Calculated properties

Q: What does r²SCAN+rVV10 give for PtO₅S (P1̄)?
A: The net moment is 0.00 μB per atom.

Task: estimate the r²SCAN+DMFT at 600 K result for V₂Ni₂O₇ (P2₁/c).
Answer: magnetic ions' share of the states at the poorer edge of the gap by DMFT, taken as 0 if there is no gap or a wide band sets it 4 %

Q: What does r2SCAN give for Cr₃NbTi₂Ge₃ (Amm2)?
A: The energy of formation is -0.40 eV per atom.

Task: estimate the PBEsol result for CoRhAs (Pnma).
Answer: volume 12.8 Å³ per atom
In experiments on it, the volume is 12.99 Å³/atom (diffraction).